When orthorhombic Ca$_2$CuO$_3$ (Immm, orthorhombic) is calculated with PBE+D3, the longitudinal sound velocity is 6.97 km s⁻¹, the transverse sound speed c$_T$ is 3.95 km s⁻¹ and the Debye temperature θ$_D$ is 554 K. As measured, it has a Debye temperature of 521 K (single crystal, calorimetric, heat capacity).

When orthorhombic Fe$_4$O$_5$ (Cmcm, orthorhombic) is calculated with r2SCAN+D3, the elastic tensor component C$_{33}$ is 294 GPa, the elastic tensor component C$_{44}$ is 75.3 GPa and the elastic tensor component C$_{66}$ is 88.9 GPa.

We ran r2SCAN+U on olivine LiMnPO$_4$ and found that its spin contribution to the Mn magnetic moment is 4.25 Bohr magnetons. When it is measured, the ordered moment is 4.29 μB (olivine, for Mn).

When cubic In$_2$O$_3$ is calculated with r2SCAN0, the atomic volume is 13 Å^3/atom. Measurements on it find a volume of 12.94 Å³/atom (diffraction).

When monoclinic K$_2$FeGe$_3$Se$_8$ (P2$_1$, monoclinic) is calculated with HSEsol, the atomic volume is 29 Å^3/atom. Experimentally, it has a volume of 28.22 Å³/atom (153 K, diffraction).

We ran vdW-DF3-opt2 on NaCl-type KI and found that its longitudinal sound velocity is 2.67 km s⁻¹, its transverse sound speed c$_T$ is 1.47 km s⁻¹ and its Debye temperature θ$_D$ is 131 K. Experiment gives it a longitudinal speed of sound of 2.62 km/s (at 298 K), a transverse speed of sound of 1.371 km/s (NaCl structure, polycrystal, derived from elastic constants and density, VRH average) and a Debye temperature of 130.1 K (calorimetric, specific heat).

When chalcopyrite CuAlSe2 (I-42d) is calculated with revPBE, the a-axis length is 5.698 Å and the length of lattice vector c is 11.223 Å. Measurements on CuAlSe2 (I-42d) find a = 5.617, c = 10.92 Å (chalcopyrite, 298 K).

We ran r2SCAN+rVV10 on sulvanite (Cu$_3$VS$_4$) (remark: the highest of several) and found that its zone-centre longitudinal optic mode frequency is 459 1/cm.

We ran r2SCANh on orthorhombic TiOBr (Pmmn, orthorhombic) and found that its atomic volume is 19 Å^3/atom. Experiment gives it a volume of 18.77 Å³/atom (diffraction).

We ran r2SCAN+D4 on orthorhombic TmFeO$_3$ (Pnma, orthorhombic) and found that its formation energy per atom is -2.9 eV per atom.

We ran DFT (PBE) on rock-salt TaC (Fm-3m) and found that its effective isotropic shear modulus μ is 220 GPa, its polycrystalline elastic modulus E is 538 GPa, its orientation-averaged Poisson's ratio is 0.225, its elastic tensor component C$_{11}$ is 726 GPa, its elastic tensor component C$_{12}$ is 126 GPa and its elastic tensor component C$_{13}$ is 126 GPa. As measured, it has a shear modulus of 220 GPa (B1, 300 K), a Young's modulus of 560 GPa, a Poisson's ratio of 0.24 (face centered cubic), a C11 of 595 GPa (B1, single crystal, ultrasonics) and a C12 of 150 GPa (B1, single crystal, neutron data).

When monoclinic La$_2$O$_2$(SO$_4$) (C2/c, monoclinic) is calculated with BLYP, the calculated bandgap energy is 4.5 eV. As measured, it has a band gap of 5.3 eV (monoclinic).

When orthorhombic CaSnO$_3$ is calculated with PET-OMat, Reuss's bound at 300 K, on a structure that the potential relaxed and DFT didn't, the bulk modulus K is 134 GPa. In the lab, it shows a bulk modulus of 163 GPa (GdFeO3-type perovskite, isothermal, from high-pressure compression).

When tetragonal Rb$_2$Cu$_2$TiS$_4$ (P4$_2$/mcm, tetragonal) is calculated with DFT (PBE), the a-axis length is 5.647 Å and the length of lattice vector c is 13.441 Å. In experiments on it, a = 5.605, c = 13.154 Å (153 K, X-ray diffraction).

We ran HSEsol on cubic CuF (F$\bar{4}$3m, cubic) and found that its calculated bandgap energy is 0.3 eV.

When orthorhombic CdSb (Pbca, orthorhombic) (geometry: r2SCAN-rVV10) is calculated with r2SCAN+rVV10 with independent particles and HSE06's gap (remark: at long wavelengths), the n is 4.33 and the Δn is 0.216. When it is measured, the refractive index is 4.5 (at 3000 nm, least principal value, quoted from Zavetova).

We ran revTPSS on chalcopyrite CuGaSe$_2$ (I$\bar{4}$2d, tetragonal) and found that its a-axis length is 5.608 Å and its length of lattice vector c is 11.120 Å. In the lab, it shows a = 5.614 Å.

When zincblende AlP is calculated with optB86b-vdW, the bulk modulus K is 85 GPa. In experiments on it, the bulk modulus is 95 GPa.

When epsilon-FeSi (P213) is calculated with DFT-LDA, the effective isotropic shear modulus μ is 158 GPa, the polycrystalline elastic modulus E is 391 GPa, the orientation-averaged Poisson's ratio is 0.241, the elastic tensor component C$_{11}$ is 438 GPa, the elastic tensor component C$_{12}$ is 158 GPa and the elastic tensor component C$_{13}$ is 158 GPa. Experiment gives it a shear modulus of 116.5 GPa (ultrasonic interferometry with synchrotron X-rays), a Young's modulus of 310 GPa, a C11 of 346.3 GPa (single crystal, 6.5 K, ultrasonic pulse-echo) and a C12 of 105.8 GPa (single crystal, 6.5 K, ultrasonic pulse-echo).

When orthorhombic KNb$_3$O$_8$ (Cmcm, orthorhombic) is calculated with DFT (PBEsol) (remark: without LO-TO splitting), the maximum zone-center phonon frequency (no LO-TO splitting) is 976 1/cm.

When cubic SrF$_2$ (Fm$\bar{3}$m, cubic) is calculated with rVV10, the calculated bandgap energy is 6.4 eV.

When crednerite CuMnO$_2$ (at the r2SCAN+U geometry) is calculated with HSE06 hybrid DFT, the calculated bandgap energy is 1.9 eV.

When skutterudite LaRu$_4$P$_{12}$ is calculated with optB88-vdW, the effective isotropic shear modulus μ is 99.5 GPa, the polycrystalline elastic modulus E is 246 GPa, the orientation-averaged Poisson's ratio is 0.239, the elastic tensor component C$_{11}$ is 287 GPa, the elastic tensor component C$_{12}$ is 92.2 GPa and the elastic tensor component C$_{13}$ is 92.2 GPa.

We ran vdW-DF-cx on zinc-blende ZnSe (F-43m) and found that its effective isotropic shear modulus μ is 27.3 GPa, its polycrystalline elastic modulus E is 71.5 GPa, its orientation-averaged Poisson's ratio is 0.308, its elastic tensor component C$_{11}$ is 84.4 GPa, its elastic tensor component C$_{12}$ is 51.0 GPa and its elastic tensor component C$_{13}$ is 51.0 GPa. In the lab, it shows a shear modulus of 29.1 GPa, a Young's modulus of 67 GPa (zincblende), a Poisson's ratio of 0.28 (zinc blende), a C11 of 85 GPa (cubic, single crystal, 298 K) and a C12 of 48.8 GPa (cubic ZnS structure).